Simulation summary

PtPdGeSi (P21/m) was studied in PET-OMat-S (machine-learned potential), where its ΔH_f equals -0.55 eV atom⁻¹.
B2 NiAl was studied in revPBE, where its average volume per atom equals 12.3 A^3/atom. Experimentally, it has a volume of 11.96 Å³/atom (diffraction).
Within PBE+D3(BJ), Re₃Se₄Cl (P1̄) is found to have a lattice parameter a of 6.573 Å, a lattice parameter b of 6.617 Å, a c-axis length of 8.786 Å, a volumetric mass density of 8.659 g cm⁻³, an average nearest-neighbor distance ⟨d_NN⟩ of 2.480 Å and an average layer spacing d_avg of 8.040 Å.
Within BLYP, ZrTiO₄ (P2/c) is found to have an average volume per atom of 13.6 A^3/atom.